[HISS+SOC] Hg3S2Se [Cmc21], (010) surface, 10.9 Å film: electron affinity χ = 4.70 eV
[WC] Hf2CS [R3m, No. 160], nitrogen atom occupying a sulfur lattice site, 25% N doping: density of states within about 0.4 eV of the Fermi energy = 0.217 states/eV per atom
[DFT-PBEsol] chalcopyrite CuGaS2, carbon atom occupying a sulfur lattice site, 1 of 16 replaced: substitution energy E_sub = 3.98 eV
[DFT-r2SCAN] Zr2WGe2 [P4/mbm, No. 127], (100)-oriented surface, 6.8 Å slab: density of states within about 0.2 eV of the Fermi energy = 0.868 states/eV per atom
[DFT-PBEsol] cubic SrTiO3 [Pm-3m], Mg substituting for Ti, 1 in 7 (remark: doubtful): substitution energy E_sub = 5.81 eV
[DFT-r2SCAN] Mg2TiAu3 [P4/mmm, No. 123], (101)-oriented surface, 6.0 Å slab: net magnetization = 0.20 Bohr magnetons per atom
[DFT-PBEsol] NiZn2Al6 [P-62m, No. 189]: density of states within about 0.2 eV of the Fermi energy = 0.299 states/eV per atom
[WC] Pt2Ag5 [C2/m, No. 12], (100)-oriented surface, 8.9 Å slab (remark: doubtful: it includes the strain energy of another functional's geometry): surface energy γ = 1.75 J m⁻²
[AM05] NbGa5Se9 [P1, No. 1], middle impurity pair: total magnetic moment per cell = 3.998 μB, maximum spin magnetic moment on a single atom = 1.441 μB
[DFT-PBEsol] BaBe2ZnB2O6F2 [P-3, No. 147], nitrogen atom occupying an oxygen lattice site, 16.7% N doping: computed energy gap between occupied and unoccupied states = 0.523 eV
[optB88-vdW] MgAu8Ga2 [C2/m, No. 12], (110)-oriented surface, 7.7 Å slab: work function Φ = 5.23 eV
[DFT-r2SCAN] La3Sn4Bi [I4/mcm], Mg substituting for Sn, 1 in 16: density of states within about 0.4 eV of the Fermi energy = 0.527 states/eV per atom
[DFT-r2SCAN] zircon-type ScVO4 [I41/amd], Li substituting for Sc, 1 in 6: substitution energy E_sub = 9.88 eV
[mBEEF] Nb4Mo5 [I4/mmm, No. 139]: density of states within about 0.4 eV of the Fermi energy = 0.587 states/eV per atom
[DFT-r2SCAN] Sn5Ge3O8 [Pmm2, No. 25], sheet, layer count 2 (remark: doubtful): electron affinity χ = 3.90 eV
[DFT-PBEsol] ScHfAg [Pnma, No. 62], (001)-oriented surface, 18.1 Å slab: surface energy γ = 2.20 J m⁻²
[DFT-r2SCAN] UCo [I2_13, No. 199], (110)-oriented surface, 4.4 Å slab (remark: doubtful: the cells may be in different spin or electronic states, so their differences needn't come from the stated change): surface energy γ = 1.76 J m⁻²
[mBEEF] 3R-AgAlO2, platinum atom occupying a silver lattice site, 1 of 7 replaced (remark: doubtful: it includes the strain energy of another functional's geometry): substitution energy E_sub = 0.95 eV
[r²SCAN+D3(BJ)-ATM] rock-salt CaO, scandium atom occupying a calcium lattice site, 1 of 16 replaced (remark: doubtful: the moment doesn't fit the electron count, so bands are partly filled on this k-mesh): total magnetic moment per cell = 0.778 μB, maximum spin magnetic moment on a single atom = 0.145 μB
[mBEEF] MnP-type ZrTe [Pnma]: formation energy from the elements = -0.97 eV per atom
[SCAN+rVV10] Y4RhAl [F-43m, No. 216] (remark: doubtful: it includes the strain energy of another functional's geometry): formation energy from the elements = -0.59 eV per atom
[DFT-HSE06] Mg2Eu, (10-10) film, ca. 11 Å thick, outermost europium exchanged for yttrium: net magnetization = 1.23 Bohr magnetons per atom
[BEEF-vdW] LaAg3Al [I4mm, No. 107], tin atom occupying an aluminum lattice site, 1 of 5 replaced: density of states within about 0.4 eV of the Fermi energy = 0.678 states/eV per atom
[DFT-r2SCAN] Au8In [C2/m, No. 12]: density of states within about 0.4 eV of the Fermi energy = 0.281 states/eV per atom
[r²SCAN-L] B2 FeAl: density of states within about 0.4 eV of the Fermi energy = 1.111 states/eV per atom, near-E_F spin polarization = -70.95 %, maximum spin magnetic moment on a single atom = 0.733 μB [lab value: ordered moment 0 μB (for Fe)]
[DFT-PBEsol] Ti3InS6 [R-3], neutral In vacancy, 40-atom cell: density of states within about 0.4 eV of the Fermi energy = 0.386 states/eV per atom
[PET-OMat-S (machine-learned potential)] Co2Pt2PdNi [P4mm]: formation energy from the elements = -0.05 eV per atom
[DFT-r2SCAN] Ga2AlPAs2 [C2, No. 5], silicon atom occupying an aluminum lattice site, 1 of 6 replaced: unit-cell edge length a = 5.604 Å, unit cell dimension b = 16.76 Å, cell parameter along the c axis = 5.597 Å, average distance from the impurity site to the 4 nearest atoms = 2.377 Å, volume change per atom = -0.161 %
[SCAN] Ga3NP2 [I-4m2, No. 119], (100)-oriented surface, 5.5 Å slab: computed minimum direct band gap = 0.668 eV
[DFT-r2SCAN] CuCd2InS4 [I-42m]: computed minimum direct band gap = 0.613 eV
[SevenNet-0 (machine-learned potential)] SrPbSe2 [R-3m, No. 166] (remark: without LO-TO splitting): highest Γ-point phonon frequency = 140 1/cm
[DFT-PBEsol] CdZn6S7 [R3m, No. 160], selenium atom occupying a sulfur lattice site (site 4 of 7), 1 of 21 replaced: substitution energy E_sub = 0.35 eV